First-principles data

[r²SCAN0] Cs2Ba3(P2O7)2 [P212121], on the r2SCAN structure: calculated minimum vertical gap between the valence and conduction bands = 7.66 eV
[revPBE+D3] rock-salt zirconium nitride: ΔE_f = -1.88 eV per atom; vs observed: formation enthalpy = -355.6 kJ/mol, or -1.843 eV/atom
[r²SCAN+D4] Tl2O [R-3m]: volume = 23.1 Å³/atom; vs observed: volume = 22.51 Å³/atom (diffraction)
[HSEsol] orthorhombic Re₃B [Cmcm]: volume = 12.0 Å³/atom; vs observed: volume = 12.21 Å³/atom (diffraction)